Simulation summary

strontium magnesium rhenium selenide (Sr2MgReSe6) (space group Fm-3m) by MACE-MPA-0 (machine-learned potential) -> V/N 26.3 Å^3/atom
gold aluminum chloride (AuAlCl4) (space group C2/m) by PBE+D3(BJ) -> V/N 23.0 Å^3/atom
intermetallic Ag2PdSn (space group Pm), biaxially strained by -1% in the (100) plane by PBEsol -> V/N 17.3 Å^3/atom
SnGeSi2O8 (space group Cmm2), -1% biaxial strain in the (001) plane by LAK -> V/N 9.2 Å^3/atom
Sr2ZrRuO6 (space group I4/m), +2.4% uniaxial strain along [100] by PBEsol -> V/N 12.9 Å^3/atom
TaFe2B4 (space group Immm) by PBEsol -> V/N 8.4 Å^3/atom
PbSiC2 (space group P63mc) by LDA -> V/N 13.3 Å^3/atom
InGa2N3 (space group P3m1) by PET-MAD-S 1.6+D3(BJ) (machine-learned potential) -> V/N 12.6 Å^3/atom
TaSi4CGe4 (space group Imm2) by r²SCAN -> V/N 19.3 Å^3/atom
indium gallium nitride (InGaN2) (space group P3m1), P3m1 configuration, 38% heteroatomic pairs by GFN1-xTB (tight binding) -> V/N 15.0 Å^3/atom
intermetallic AlW3 (space group Fm-3m) by EAM (force field) -> V/N 16.6 Å^3/atom
IrNi2Cu2Al5 (space group Cm) by PET-OMat-S (machine-learned potential) -> V/N 13.8 Å^3/atom
barium beryllium selenide (BaBeSe2) (space group P3m1) by PBEsol -> V/N 28.6 Å^3/atom
ZrPtGe2Si2 (space group C2) by MACE-MPA-0 (machine-learned potential) -> V/N 16.7 Å^3/atom
GeSiO4 (space group C2), C2 order with 38% unlike pairs by PBE -> V/N 16.2 Å^3/atom
WHfCSi (space group R3m) by revTPSS -> V/N 14.0 Å^3/atom
titanium molybdenum sulfide (TiMoS4) (space group Pm) by optB88-vdW -> V/N 18.7 Å^3/atom
intermetallic NiTi2 (space group Fm-3m) by EAM (force field) -> V/N 17.8 Å^3/atom [lab value: NiTi2 (Fd-3m): volume = 15.11 Å³/atom (diffraction)]
RbI3 (rubidium triiodide) (space group I4/mmm) by MACE-MPA-0 (machine-learned potential) -> V/N 45.5 Å^3/atom
scandium tantalum indium carbide (ScTaInC) (space group P3m1), P3m1 configuration, 17% heteroatomic pairs by PET-MAD-S 1.6 (machine-learned potential) -> V/N 16.7 Å^3/atom
Cu2O (cuprous oxide) (space group Pn-3m), under uniaxial strain of +1% in the [111] direction by rigid-ion Morse (force field) -> V/N 13.0 Å^3/atom [lab value: unstrained Cu2O (Pn-3m): volume = 12.97 Å³/atom (diffraction)]
zirconium hafnium oxide (ZrHf3O8) (space group Pmmm) by PBEsol -> V/N 12.5 Å^3/atom
hafnium niobium nitride (HfNb2N3) (space group P2/m), at 5 GPa by PBE -> V/N 10.9 Å^3/atom
SnO2 (tin dioxide) (space group Pbca) by rigid-ion Morse (force field) -> V/N 12.4 Å^3/atom [lab value: SnO2 (P42/mnm): volume = 11.91 Å³/atom (diffraction)]
intermetallic Mn2AuIn (space group P4/mmm) by PBEsol -> V/N 16.2 Å^3/atom
PbSi4C5 (space group R3m), biaxially strained by +2.4% in the (0001) plane by PET-MAD-S 1.6 (machine-learned potential) -> V/N 12.3 Å^3/atom
ZrSiO4 (zirconium silicate) (space group F-43m) by LAK -> V/N 23.4 Å^3/atom [lab value: ZrSiO4 (I41/amd): volume = 10.91 Å³/atom (diffraction)]
intermetallic MnFe2Pt (space group P3m1) by SevenNet-0 (machine-learned potential) -> V/N 12.9 Å^3/atom
YbGePCl (space group R3m), biaxially strained by -0.8% in the (0001) plane by rev-vdW-DF2 -> V/N 23.7 Å^3/atom
zirconium hafnium sulfide (ZrHfS4) (space group P-4m2) by PBE -> V/N 20.6 Å^3/atom
Sn (space group P63/mmc) by PBE -> V/N 36.7 Å^3/atom [lab value: Sn (I41/amd): volume = 27.05 Å³/atom (diffraction)]
intermetallic Fe2PtCo (space group Pmmm) by PBEsol -> V/N 12.3 Å^3/atom